{"compound": "rhombohedral In5PAs4", "space_group": "R3m, no. 160", "method": "SevenNet-l3i5 (machine-learned potential)", "remark": "without LO-TO splitting", "highest Γ-point phonon frequency [cm-1]": 311}
{"compound": "beta-Sn3N4", "method": "PET-OMAD-S (machine-learned potential)", "remark": "without LO-TO splitting", "highest Γ-point phonon frequency [cm-1]": 755}
{"compound": "orthorhombic Ru2PAs", "space_group": "Pmn2_1, no. 31", "method": "SevenNet-0 (machine-learned potential)", "remark": "without LO-TO splitting", "highest Γ-point phonon frequency [cm-1]": 328}
{"compound": "orthorhombic intermetallic Co2PtPd", "space_group": "Pmmm, no. 47", "method": "DFT-PBE", "remark": "without LO-TO splitting", "highest Γ-point phonon frequency [cm-1]": 216}
{"compound": "trigonal ZnSiN2", "space_group": "P3m1, no. 156", "method": "DFT-PBE", "remark": "without LO-TO splitting", "highest Γ-point phonon frequency [cm-1]": 986}
{"compound": "monoclinic PtSnS2Se2", "space_group": "Pm, no. 6", "method": "MACE-MPA-0+D3(BJ) (machine-learned potential)", "remark": "without LO-TO splitting", "highest Γ-point phonon frequency [cm-1]": 301}
{"compound": "NiAgCu2", "space_group": "P-3m1", "method": "DFT-PBE", "remark": "without LO-TO splitting", "highest Γ-point phonon frequency [cm-1]": 259}
{"compound": "orthorhombic intermetallic TiMoCu2", "space_group": "Pmn2_1, no. 31", "method": "EAM (force field)", "remark": "without LO-TO splitting", "highest Γ-point phonon frequency [cm-1]": 258}
{"compound": "hexagonal Ba2RbPCl2", "space_group": "P-6m2, no. 187", "method": "DFT-PBEsol", "remark": "without LO-TO splitting", "highest Γ-point phonon frequency [cm-1]": 249}
{"compound": "monoclinic Hf2S3Se", "space_group": "Cm, no. 8", "method": "PBEsol+D3(BJ)", "remark": "without LO-TO splitting", "highest Γ-point phonon frequency [cm-1]": 327}
{"compound": "orthorhombic Zn5S3SeTe", "space_group": "Imm2, no. 44", "method": "PET-OMAD-S+D3(BJ) (machine-learned potential)", "remark": "without LO-TO splitting", "highest Γ-point phonon frequency [cm-1]": 318}
{"compound": "hexagonal MoSeTe", "space_group": "P6_3mc, no. 186", "method": "PET-OMAD-S+D3(BJ) (machine-learned potential)", "remark": "without LO-TO splitting", "highest Γ-point phonon frequency [cm-1]": 333}
{"compound": "ZrSnS4", "space_group": "Imma", "method": "PET-OMAD-S (machine-learned potential)", "remark": "without LO-TO splitting", "highest Γ-point phonon frequency [cm-1]": 328}
{"compound": "hexagonal tantalum niobium nitride Ta5NbN6", "space_group": "P-62m, no. 189", "method": "PET-OMat-S (machine-learned potential)", "remark": "without LO-TO splitting", "highest Γ-point phonon frequency [cm-1]": 673}
{"compound": "trigonal AlGaNP", "space_group": "P3m1, no. 156", "method": "DFT-PBEsol", "remark": "without LO-TO splitting", "highest Γ-point phonon frequency [cm-1]": 663}
{"compound": "monoclinic intermetallic Co2AgCu4", "space_group": "C2/m, no. 12", "method": "EAM (force field)", "remark": "without LO-TO splitting", "highest Γ-point phonon frequency [cm-1]": 256}
{"compound": "monoclinic silver aluminum chloride AgAlCl4", "space_group": "C2/m, no. 12", "method": "PBE+D3(BJ)", "remark": "without LO-TO splitting", "highest Γ-point phonon frequency [cm-1]": 404}
{"compound": "rhombohedral Al3Ga2As3Sb2", "space_group": "R3m, no. 160", "method": "DFT-PBEsol", "remark": "without LO-TO splitting", "highest Γ-point phonon frequency [cm-1]": 361}
{"compound": "rhombohedral Pb5Se4Te", "space_group": "R-3m, no. 166", "method": "PET-OMat-S (machine-learned potential)", "remark": "without LO-TO splitting", "highest Γ-point phonon frequency [cm-1]": 147}
{"compound": "monoclinic InAl5P3As3", "space_group": "Cm, no. 8", "method": "MACE-MPA-0 (machine-learned potential)", "remark": "without LO-TO splitting", "highest Γ-point phonon frequency [cm-1]": 390}
{"compound": "AgInSe2", "space_group": "P4/nmm", "method": "PET-MAD-S 1.6 (machine-learned potential)", "remark": "without LO-TO splitting", "highest Γ-point phonon frequency [cm-1]": 220, "lab value": "AgInSe2 (I-42d): highest zone-centre phonon 219 cm⁻¹ (single crystal, polarised far-infrared reflectivity at room temperature)"}
{"compound": "monoclinic BiSb3SeTe5", "space_group": "Cm, no. 8", "method": "DFT-PBE", "remark": "without LO-TO splitting", "highest Γ-point phonon frequency [cm-1]": 164}
{"compound": "orthorhombic barium tantalum oxide BaTa2O6", "space_group": "Pbam, no. 55", "method": "DFT-PBEsol", "remark": "without LO-TO splitting", "highest Γ-point phonon frequency [cm-1]": 825}
{"compound": "orthorhombic intermetallic Ni2GaBi", "space_group": "Pmn2_1, no. 31", "method": "MACE-MPA-0 (machine-learned potential)", "remark": "without LO-TO splitting", "highest Γ-point phonon frequency [cm-1]": 216}
{"compound": "WGeSi", "space_group": "C2/m", "method": "PET-OMAD-S (machine-learned potential)", "remark": "without LO-TO splitting", "highest Γ-point phonon frequency [cm-1]": 391}
{"compound": "Ta2NbN3", "space_group": "Amm2", "method": "MACE-MPA-0 (machine-learned potential)", "remark": "without LO-TO splitting", "highest Γ-point phonon frequency [cm-1]": 527}
{"compound": "tetragonal AgLi3Cl3Br", "space_group": "I4mm, no. 107", "method": "DFT-PBE", "remark": "without LO-TO splitting", "highest Γ-point phonon frequency [cm-1]": 288}
{"compound": "tetragonal Si3C2Ge", "space_group": "I-4m2, no. 119", "method": "PET-OMAD-S (machine-learned potential)", "remark": "without LO-TO splitting", "highest Γ-point phonon frequency [cm-1]": 734}
{"compound": "rhombohedral BiSbSTe2", "space_group": "R3m, no. 160", "method": "PBE+D3(BJ)", "remark": "without LO-TO splitting", "highest Γ-point phonon frequency [cm-1]": 205}
{"compound": "cubic Cu4OSe", "space_group": "P-43m, no. 215", "method": "r²SCAN+rVV10", "remark": "without LO-TO splitting", "highest Γ-point phonon frequency [cm-1]": 607}
{"compound": "TaNbN2", "space_group": "P-6m2", "method": "PET-OMAD-S (machine-learned potential)", "remark": "without LO-TO splitting", "highest Γ-point phonon frequency [cm-1]": 663}
{"compound": "tetragonal intermetallic Ti2RuAl", "space_group": "P4/mmm, no. 123", "method": "DFT-PBEsol", "remark": "without LO-TO splitting", "highest Γ-point phonon frequency [cm-1]": 321}